## Hf$_3$C$_2$N(001) (Immm), 9.7-Å-thick slab
GGA-PBEsol results
density of states within about 0.2 eV of the Fermi energy: 0.410 states/eV per atom

## zinc-blende AlP, zinc at the aluminum position (ZnAl), 1 in every 27 substituted
GGA-PBE results
remark: doubtful
cell spin magnetic moment: 0.189 μ_B
maximum local spin moment: 0.012 μ_B

## lautite (CuAsS) (Pnma), (010) surface plane, 7.7-Å-thick slab
PBE+D3(BJ) results
work function: 5.04 eV

## CoCuAl$_3$ (P3m1)
GGA-PBEsol results
V/N: 13.8 Å³/atom

## Ba$_2$Si (Fm-3m)
PET-OMat-S (machine-learned potential) results
ΔE$_f$: -0.27 eV/atom
expt.: Ba2Si (Pnma): formation enthalpy -107 kJ/mol, or -0.371 eV/atom (powder, Knudsen effusion vapour pressures)

## La$_2$TaSbO$_8$ (Cm)
SevenNet-0 (machine-learned potential) results
Θ$_D$ (elastic): 404.0 K

## Y2ScInN4 (R-3m), (11-20) surface, 8.4 Å film
GGA-PBEsol results
computed lowest direct band-gap energy E$_{dir}$: 0.578 eV

## MoAsF (R3m), two-dimensional (2D) nanosheet, 2-layer slab
r²SCAN results
remark: doubtful
VBM depth below vacuum: 5.98 eV

## In3NPAs (P3m1), O substituting for N, 1 in 4
GGA-PBE results
lattice constant a: 4.118 Å
unit-cell parameter c: 9.941 Å
mean distance between the dopant and its 4 nearest neighbours: 2.570 Å
ΔV$_{atom}$/V$_{atom}$: 3.046 %

## TiVO4 (Cmmm), (010) surface, 13.1 Å film
GGA-PBEsol results
remark: doubtful: it includes the strain energy of another functional's geometry
E$_{surf}$: 0.53 J/m2

## MgCuAl$_2$, (001) thin film, approximately 11 Å thick, with Ga on the outermost Al sites
GGA-PBEsol results
nearest-neighbor distance averaged over all atoms: 2.531 Å
vertical height h between the lowest and highest atoms: 9.749 Å
nearest-neighbor distance between a substituted site and the rest of the film: 2.485 Å

## MnFe$_5$ (C2/m)
SevenNet-0 (machine-learned potential) results
compression modulus: 77 GPa

## CuZnSe$_2$(11-20) (R3m), 5.8-Å-thick slab
PET-OMAD-S (machine-learned potential) results
E$_{surf}$: 0.46 J/m2

## ordered Mg$_{0.25}$Cd$_{0.75}$Se$_{0.5}$Te$_{0.5}$ (P3m1)
GGA-PBEsol results
m$_h$* (harmonic average over directions): 0.177 m_0

## SiGeN$_2$O(100) (P2$_1$), 14.3-Å-thick slab
HSE06@PBE results
VBM depth below vacuum: 7.73 eV

## TaW$_2$, (001) thin film, roughly 14 Å in thickness, a {110} face of the cubic parent, outermost tungsten substituted with rhenium
rev-vdW-DF2 results
density of states within about 0.2 eV of the Fermi energy: 0.640 states/eV per atom

## PtPdGeSi(001) (P2$_1$/m), 12.2-Å-thick slab
r²SCAN results
density of states within about 0.2 eV of the Fermi energy: 0.302 states/eV per atom

## Pt$_2$AgZn(110) (P4/mmm), 6.1-Å-thick slab
r²SCAN results
density of states within about 0.2 eV of the Fermi energy: 0.516 states/eV per atom

## Bi$_6$SeS$_2$Te$_6$, two-dimensional (2D) nanosheet
GGA-PBE results
remark: doubtful: it includes the strain energy of another functional's geometry
enthalpy of mixing from the two-dimensional end members Bi$_2$SeTe$_2$ and Bi$_2$STe$_2$ of the same structure type: 2.412 meV atom⁻¹

## GeSi$_2$(11-20) (P3m1), film thickness: 5.8 Å, termination: H
GGA-PBEsol results
E$_{vac}$ − E$_{CBM}$: 3.32 eV

## Au$_5$Cd$_8$ (I-43m)
GGA-PBE results
ΔE$_f$: -0.14 eV/atom

## Ge3Si3N8 (Cc), S substituting for N (site 4 of 8), 1 in 16
r²SCAN results
remark: doubtful: it includes the strain energy of another functional's geometry
ΔE$_{sub}$: 4.81 eV

## RuFe(110) (Pm-3m), 10.5-Å-thick slab
GGA-PBEsol results
density of states within about 0.2 eV of the Fermi energy: 1.463 states/eV per atom
spin polarization around the Fermi energy: -1.80 %
maximum local spin moment: 2.856 μ_B

## CoP (Pnma), (100) surface, 12.5 Å film
MS2 results
remark: doubtful: it includes the strain energy of another functional's geometry
E$_{surf}$: 2.20 J/m2